DFT results

## LiLa2RuO6 [No. 14], (100) biaxial strain, ε = +1.5%
PET-OMat-S (machine-learned potential) results
remark: not the ground state
cell volume per atom: 13 A^3/atom
measured: unstrained LiLa2RuO6 (P21/c): volume = 12.20 Å³/atom (diffraction)

## half-Heusler YNiBi
GGA-PBEsol results
cell parameter a: 6.395 Å
crystal density: 9.058 g/cc
mean distance to the closest neighbouring atom: 2.769 Å
measured: a = 6.412 Å (polycrystal)

## TeN2 [No. 194], lattice parameters set to WN2 values
GGA-PBE results
remark: without LO-TO splitting
highest optical phonon frequency at Γ: 1505 1/cm

## KBaHfNbO6 [No. 216]
LDA results
computed Eg: 2.3 eV